Crystal; Space group; Functional; Mean atomic volume [Å³ per atom]; experiment
sylvanite AuAgTe4; -; DFT-r2SCAN; 29.4; volume 27.76 Å³/atom (diffraction)
CsTl4F5; Cmcm; DFT-r2SCAN; 23.4; -
Ag2O; P-3m1; DFT-PBE; 14.7; Ag2O (Pn-3m): volume 17.50 Å³/atom (diffraction)
WAlO4; C2/m; r2SCAN+rVV10; 9.8; volume 9.78 Å³/atom (diffraction)
pseudo-hollandite Cr5RbSe8; -; DFT-r2SCAN; 22.1; -
NaAg(NO2)2; Pmm2; DFT-r2SCAN; 13.3; NaAg(NO2)2 (F222): volume 14.32 Å³/atom (diffraction)
BiBaKCl6; P31c; r2SCAN+rVV10; 28.0; -
Cr5BaSe8; C2/m; DFT-PBE; 21.1; -
Sn; C2/m; DFT-PBE; 36.0; Sn (I41/amd): volume 27.05 Å³/atom (diffraction)
Cu3SiTe3; R-3; DFT-r2SCAN; 28.9; -
TaPbO4; Cc; r2SCAN+rVV10; 13.3; -
LuSI; Pmmn; DFT-PBE; 37.0; -
In2Ni3; P63/mmc; DFT-r2SCAN; 15.1; -
CsSr2Nb3O10; P4/mmm; DFT-r2SCAN; 15.0; volume 14.71 Å³/atom (diffraction)
Co3ZrB2; P6/mmm; DFT-r2SCAN; 10.1; volume 10.39 Å³/atom (diffraction)
Sr2TaN3; C2/c; DFT-r2SCAN; 17.8; volume 17.68 Å³/atom (diffraction)